At the DFT (r2SCAN) level, LiV3Os4 (Im-3m) shows a formation enthalpy of -0.23 eV atom⁻¹.

According to r²SCAN+rVV10, GeCl2 (P-3) has a lowest optic-mode frequency ω_opt,min of 17 1/cm and an ω_max(Γ) with LO–TO splitting of 300 1/cm.

At the DFT (r2SCAN) level, CaAlSi (P-6m2) shows a width of the photon-energy range with indefinite permittivity of 0.00 eV, a CIE 1976 a,b chroma of 8, a CIE 1976 lightness (L*) of 67, a CIE a* of 2, a b* color value (+ yellow, − blue) of -8 and a smallest eigenvalue of the plasma frequency tensor of 2.73 eV.

At the hybrid DFT (HSE06) level, MoO3 (Cm) shows a theoretical smallest valence-to-conduction band separation at the same k-point of 3.84 eV. As measured, MoO3 (orthorhombic alpha-MoO3, Pnma) has a smallest direct gap of 3.2 eV (nanostructure, diffuse reflectance spectroscopy).